| formula | space group | case | experiment | method | remark | result |
|---|---|---|---|---|---|---|
| Fe3Co10Pd | P3m1 | - | - | DFT-LDA | - | electronic density of states near the Fermi level (within about 0.4 eV) 1.409 states/eV per atom; spin polarization ratio near the Fermi energy -13.12 %; maximum atom-resolved spin moment 1.918 μ_B |
| Ti4CoNi3Si4 | Pm | +2% biaxial strain in the (001) plane, other dimensions held | - | DFT-LDA | - | electronic density of states near the Fermi level (within about 0.4 eV) 0.629 states/eV per atom; elastic strain energy 13.47 meV/atom; mean biaxial stress (tension positive) 8.174 GPa |
| Zn3PBi | Pmm2, No. 25 | +2.4% (001) biaxial strain | - | GGA-PBEsol | - | cell length a 3.990 Å; b-axis lattice constant 4.298 Å; lattice parameter c 6.384 Å; crystal density 6.615 g/cm3; average distance from each atom to its closest neighbor 2.523 Å; shortest P–neighbor distance in the first coordination shell 2.426 Å |
| Sr2TiPbO6 | P4/mmm, No. 123 | - | - | revPBE | doubtful: the gap is so narrow that the bands may be inverted | directional harmonic mean hole mass ⟨1/m_h*⟩⁻¹ 0.550 m_0 |
| SrHfTe6 | - | two-dimensional crystal | - | GGA-PBE | - | minimum optical phonon frequency ω_min at the Γ point (imaginary modes negative) 20.17 cm-1 |
| Ru2PtNiAl4 | R-3m, No. 166 | - | - | PET-OMat-S (machine-learned potential) | - | minimum optical phonon frequency ω_min at the Γ point (imaginary modes negative) 130.6 cm-1 |
| SnSSe | - | two-dimensional crystal | - | MS2 | doubtful | m_e* 0.35 m_0 |
| CdMnZnSe3 | Imm2 | - | - | DFT-LDA | not the ground state; doubtful: the gap is so narrow that the bands may be inverted | m_e* 0.24 m_0 |
| sinoite (disilicon dinitride oxide) | - | -1.6% (001) biaxial strain | - | PBEsol+D3(BJ) | - | elastic strain energy 5.022 meV/atom; mean biaxial stress (tension positive) -4.212 GPa |
| In2NP | P3m1, No. 156 | - | - | PET-OMat-S (machine-learned potential) | - | enthalpy of formation 0.07 eV per atom |
| PbSi5 | P3m1 | - | - | DFT-LDA | - | electronic density of states near the Fermi level (within about 0.2 eV) 0.182 states/eV per atom |
| Fe2CoNi | P2/m, No. 10 | - | - | EAM (force field) | without LO-TO splitting | maximum zone-center phonon frequency (no LO-TO splitting) 314 cm-1 |
| HfGeSi2O8 | Pm, No. 6 | - | - | GGA-PBE | - | volume per atom 9.6 A^3/atom |
| W2CoNi | Pmmm, No. 47 | - | - | revTPSS | - | electronic density of states near the Fermi level (within about 0.2 eV) 0.703 states/eV per atom; average v_F 3.771 10⁵ m/s |
| ordered Ba0.5Ca0.5HfO3 | Pm, No. 6 | - | - | GGA-PBEsol | - | cell length a 4.163 Å; b-axis lattice constant 5.818 Å; lattice parameter c 5.816 Å; crystal density 7.431 g/cm3; average distance from each atom to its closest neighbor 2.145 Å; β (conventional cell) 90.62 degrees |
| TaWS3Se | P3m1, No. 156 | - | - | r2SCAN+D3(BJ) | - | volume per atom 19.3 A^3/atom |
| distorted inverse spinel lithium copper vanadate | - | -4.5% biaxial strain parallel to (010), zero out-of-plane strain | unstrained LiCuVO4 (orthorhombically distorted inverse spinel, Imma): ordered moment = 0.31 μB (single crystal, for Cu, elastic neutron diffraction) | DFT-LDA | doubtful: it relaxed to a cell whose proportions differ from the given one's by over 8% | maximum atom-resolved spin moment 0.507 μ_B; elastic strain energy 38.97 meV/atom; mean biaxial stress (tension positive) -19.04 GPa |
| ordered Hf0.75Ti0.25Si2 | C222, No. 21 | +3% (001) biaxial strain | - | GGA-PBE | - | longest Hf bond length in the first coordination shell 3.395 Å; out-of-plane strain ε_⊥ for the (001) orientation -1.000 % |
| Cr3NiAl2C | Fd-3m | - | - | GGA-PBE | - | cell length a 10.84 Å |
| Mg3Zn3S5Se | P3m1, No. 156 | - | - | PET-MAD-S 1.6 (machine-learned potential) | - | minimum optical phonon frequency ω_min at the Γ point (imaginary modes negative) 41.17 cm-1 |
| cubic hafnium oxide | Fm-3m, No. 225 | - | - | r2SCAN meta-GGA | doubtful: it includes the strain energy of another functional's geometry | total energy with respect to the anatase phase 54.59 meV/atom |
| In2B4N3P3 | Amm2, No. 38 | at 2 GPa | - | PBE+D3(BJ) | doubtful | directional harmonic mean hole mass ⟨1/m_h*⟩⁻¹ 0.633 m_0 |
| CaF2 | Fm-3m | +1% uniaxial strain along [001], other dimensions held | unstrained CaF2 (fluorite, Fm-3m): highest zone-centre phonon = 323 cm⁻¹ (single crystal, 300 K, Raman spectroscopy) | MACE-MPA-0 (machine-learned potential) | without LO-TO splitting | maximum zone-center phonon frequency (no LO-TO splitting) 287 cm-1 |
| Ti3Ga | Fm-3m, No. 225 | - | - | GGA-PBE | doubtful: it includes the strain energy of another functional's geometry | relative energy vs. the P63/mmc polymorph 127.8 meV/atom |
| NaLaHfPbO6 | F-43m, No. 216 | - | - | r2SCAN meta-GGA | - | crystal density 7.570 g/cm3; average distance from each atom to its closest neighbor 2.214 Å; cell length a 8.266 Å; mean Pb-site bond distance (CN = 6) 2.106 Å |
| zirconium tetrachloride (ZrCl4) | P2/c, No. 13 | -0.75% (010) biaxial strain | ZrCl4 (P2/c): a = 6.361, b = 7.407, c = 6.256 Å (X-ray diffraction, on the paper's own axes); unstrained ZrCl4 (monoclinic, P2/c): density = 2.803 g/cm³ (288 K) | PBE+D3(BJ) | - | cell length a 6.277 Å; b-axis lattice constant 7.450 Å; lattice parameter c 6.162 Å; crystal density 2.835 g/cm3; average distance from each atom to its closest neighbor 2.393 Å; shortest Cl–neighbor distance in the first coordination shell 2.325 Å |
| PtCu3 | P4/mmm, No. 123 | - | - | GGA-PBEsol | - | crystal density 12.96 g/cm3; average distance from each atom to its closest neighbor 2.502 Å; cell length a 2.766 Å; lattice parameter c 6.459 Å; mean Pt-site bond distance (CN = 12) 2.661 Å |
| TiMo2WTe8 | Pmm2 | +3% biaxial strain in the (010) plane | - | GGA-PBE | - | electronic density of states near the Fermi level (within about 0.4 eV) 0.391 states/eV per atom |
| Au3Al2GaS6 | Cm, No. 8 | - | - | PET-OMat-S (machine-learned potential) | - | bulk modulus 35 GPa |
| LaSc2N3 | P-3m1, No. 164 | - | - | GGA-PBE | - | crystal density 5.477 g/cm3; average distance from each atom to its closest neighbor 2.360 Å; cell length a 3.366 Å; lattice parameter c 8.369 Å; mean La-site bond distance (CN = 6) 2.540 Å |
| AuCu3-type YSn3 | - | -3.6% strain along [111], no Poisson relaxation | - | DFT-LDA | - | average v_F 7.061 10⁵ m/s |
| NiAu | P-6m2 | - | - | LAK | - | electronic density of states near the Fermi level (within about 0.2 eV) 1.515 states/eV per atom; average v_F 2.356 10⁵ m/s; spin polarization ratio near the Fermi energy -81.40 %; maximum atom-resolved spin moment 0.773 μ_B |